Simulation summary

GaAl7P8 (space group Pm) (-2% uniaxial strain along [010]) was studied in DFT-PBEsol, where its volume equals 20.2 Å³ per atom.

Si4TaTi2V (space group Pmm2, No. 25) (under 16 GPa) was studied in DFT-PBEsol, where its volume equals 13.0 Å³ per atom.

Within DFT (r2SCAN), Al3As2Sb (space group I-4m2, No. 119) is found to have a volume of 25.0 Å³ per atom.

As measured, CrCl3 (P3212) has a volume of 22.60 Å³/atom (diffraction). CrCl3 (space group P3212) was studied in r2SCAN+rVV10 (remark: doubtful: the cell's symmetry or starting geometry may have kept it from a lower structure), where its volume equals 24.0 Å³ per atom.

Within PBE+D3(BJ), Mo2ReS8W (space group P-6m2, No. 187) is found to have a volume of 17.1 Å³ per atom.

Within DFT-PBEsol, ordered Al0.25In0.75As (space group P-43m, No. 215) is found to have a volume of 26.7 Å³ per atom.

Co7Ir3 (space group P3m1, No. 156) (under 5 GPa) was studied in DFT-PBEsol (remark: doubtful: the cell isn't fully relaxed), where its volume equals 11.5 Å³ per atom.

Experiment gives unstrained TiTe2 (P-3m1) a volume of 26.76 Å³/atom (diffraction). 1T-TiTe2 (space group P-3m1) (+1.2% uniaxial strain along [1-100]) was studied in DFT (LDA), where its volume equals 25.5 Å³ per atom.

Within PET-OMat-S (machine-learned potential), Al4MgMn2Ni (space group Pmmm, No. 47) is found to have a volume of 14.1 Å³ per atom.

Within PBE+D3, Ag4In2SnSb (space group Pmm2) is found to have a volume of 22.0 Å³ per atom.

Within MACE-MPA-0 (machine-learned potential), KNb2O6Y (space group P4/mmm, No. 123) is found to have a volume of 13.2 Å³ per atom.

Within DFT-PBEsol, Cl9CsW3 (space group P-3, No. 147) is found to have a volume of 26.2 Å³ per atom.

In experiments on unstrained LiNbS2 (P63/mmc), the volume is 15.49 Å³/atom (diffraction). Within DFT-PBE, LiNbS2 (space group P-6m2) (-1.5% biaxial strain in the (0001) plane) is found to have a volume of 16.1 Å³ per atom.

Within MACE-MPA-0 (machine-learned potential), Ba2HfO12Sc4Zr (space group Pm, No. 6) (under 8 GPa) is found to have a volume of 12.5 Å³ per atom.

Co3NiSi8 (space group C2/m, No. 12) ((001)-plane biaxial strain: -0.5%) was studied in DFT-PBEsol, where its volume equals 12.5 Å³ per atom.

Within rev-vdW-DF2, MoReS4 (space group P-6m2, No. 187) is found to have a volume of 17.6 Å³ per atom.

In experiments on PdTe2 (P-3m1), the volume is 23.90 Å³/atom (113 K, diffraction). PdTe2 (space group Pa-3, No. 205) was studied in DFT (r2SCAN), where its volume equals 24.7 Å³ per atom.

In experiments on LiMnO2 (Pmmn) at ambient pressure, the volume is 9.23 Å³/atom (diffraction). LiMnO2 (space group P2/c, No. 13) (under 6 GPa) was studied in DFT-PBE, where its volume equals 8.9 Å³ per atom.

Within PBE+U, C7ErGd4Re2 (space group Cmmm, No. 65) is found to have a volume of 14.6 Å³ per atom.

Within DFT-PBE, RuNi2Sn (space group Fm-3m) is found to have a volume of 13.9 Å³ per atom.

Within PET-MAD-S 1.6 (machine-learned potential), SnPb2Ge3 (space group I-4m2) (+1.5% biaxial strain in the (001) plane) is found to have a volume of 31.6 Å³ per atom.

C7Si6Sn (space group R3m, No. 160) was studied in PET-OMat-S (machine-learned potential), where its volume equals 11.3 Å³ per atom.

Measurements on InS (Pnnm) find a volume of 23.29 Å³/atom (diffraction). Within PBE+D3(BJ), InS (space group R3m, No. 160) is found to have a volume of 25.9 Å³ per atom.

Within PET-MAD-S 1.6 (machine-learned potential), Hg2P2Pb (space group P-4m2, No. 115) (under 1.5 GPa) is found to have a volume of 23.1 Å³ per atom.